DFT results

[r2SCAN+rVV10] CdZn2BeS4 (I-42m): volume = 19.1 Å³/atom
[r2SCAN+rVV10] Bi2S3 (P-3c1): volume = 27.3 Å³/atom; vs lab value: Bi2S3 (Pnma): volume = 24.91 Å³/atom (diffraction)
[r²SCAN] HgZnSeS (R3m): volume = 24.2 Å³/atom
[GGA-PBEsol] La3B3N (P-1): volume = 18.4 Å³/atom
[GGA-PBEsol] Pd4GaAl4 (R-3m): volume = 15.1 Å³/atom
[r²SCAN] CsNb3O8 (Cmcm): volume = 16.4 Å³/atom
[r²SCAN] Pt2Nb11N10 (P3m1): volume = 11.8 Å³/atom
[GGA-PBEsol] Zr5As3O (P63/mcm): volume = 16.6 Å³/atom
[r2SCAN+U] Sr2Ca4Mn5TiO18 (P-3): volume = 10.7 Å³/atom
[r²SCAN] cubic silver molybdate: volume = 14.4 Å³/atom; vs lab value: volume = 14.45 Å³/atom (298 K, diffraction)
[r²SCAN] K2NbMo7S16 (P1): volume = 23.4 Å³/atom
[r2SCAN+U+rVV10] Pb2NiF6 (P-3): volume = 13.2 Å³/atom
[r²SCAN] tungsten trioxide (P-421m): volume = 14.3 Å³/atom; vs lab value: WO3 (P21/c): volume = 13.24 Å³/atom (diffraction)
[r2SCAN+U+rVV10] Ca7AgW8O32 (P-4): volume = 12.7 Å³/atom
[r2SCAN+rVV10] MnHf3Se7 (Pnma): volume = 24.2 Å³/atom
[r²SCAN] Ti4Co7Si4 (Fd-3m): volume = 12.0 Å³/atom
[r2SCAN+rVV10] chalcopyrite LiInS2 (I-42d): volume = 22.5 Å³/atom; vs lab value: LiInS2 (Pna21): volume = 22.43 Å³/atom (diffraction)
[r²SCAN] KY2AuO5 (P4/mbm): volume = 13.9 Å³/atom
[r²SCAN] K2La(NO3)5·2H2O (Fdd2): volume = 12.8 Å³/atom
[r²SCAN] Tl2Te (P63/mmc): volume = 37.2 Å³/atom; vs lab value: Tl2Te (C2/c): volume = 32.68 Å³/atom (293 K, diffraction)
[r²SCAN] Li2SrGeS4 (I-42m): volume = 21.1 Å³/atom; vs lab value: volume = 20.73 Å³/atom (293 K, diffraction)
[r2SCAN+rVV10] Cs2AgSbTe4 (Fddd): volume = 42.5 Å³/atom
[r²SCAN] Ba(O2)4 (I4/m): volume = 16.6 Å³/atom
[r2SCAN+rVV10] W2Te3Se (P-6m2): volume = 24.3 Å³/atom